Simulation summary

crystal & space group & system & theory & remark & result & experimental value \\
\hline
cubic magnesium germanide & - & Sb_Mg center, on 1 of 32 sublattice sites & r2SCAN+SOC & - & calculated largest energy gap near the Fermi level 0.269 eV; calculated HOMO-LUMO energy gap ΔE_HL 0.000 eV & undoped Mg2Ge (CaF2 type, Fm-3m): band gap 0.57 eV (indirect, optical) \\
Ga3B2As5 & Imm2 & neutral As vacancy (next to 1 B), 50-atom cell, from the pure elements & PET-OMat-S (machine-learned potential) & - & formation energy E_f 2.2 eV & - \\
La2Ni4P3 & I-4m2 & (100) surface, 7.9 Å film & N12 & - & vacuum work function 3.4 eV & - \\
hexagonal ditantalum nitride & No. 162 & B_N center (site 2 of 2), on 1 of 9 sublattice sites & LDA & - & DOS within ~0.4 eV of E_F 0.324 states/eV per atom & - \\
Sc4WRu5 & P4/mmm & - & r2SCAN+SOC & doubtful: it includes the strain energy of another functional's geometry & formation energy -0.5 eV per atom & - \\
CsCdN3O6 & R3 & - & HSE06 & - & calculated largest energy gap near the Fermi level 4.316 eV; calculated HOMO-LUMO energy gap ΔE_HL 4.316 eV & - \\
yttrium pyrosilicate & No. 96 & - & HSE06 & - & volume 12 Å³/atom & Y2Si2O7 (C2/m): volume 12.92 Å³/atom (280 K, diffraction) \\
Sc4AsSe3 & I4/mmm & - & r2SCAN & - & length of lattice vector a 5.463 Å; unit-cell parameter c 11.00 Å & - \\
Sc₅Ge₃ & No. 193 & - & WC & - & DOS within ~0.4 eV of E_F 0.677 states/eV per atom & - \\
Co₂NiAl(11-20) surface & No. 160 & 3.8 Å thick & MEAM (force field) & - & surface energy σ 1.7 J/m^2 & - \\
Nb₄IrPd₃Si₄ & No. 6 & - & HSE12s & - & DOS within ~0.4 eV of E_F 0.398 states/eV per atom & - \\
CdInSbS(11-20) surface & No. 160 & 11.0 Å thick & HSE06 & - & calculated VBM–CBM gap 1.5 eV & - \\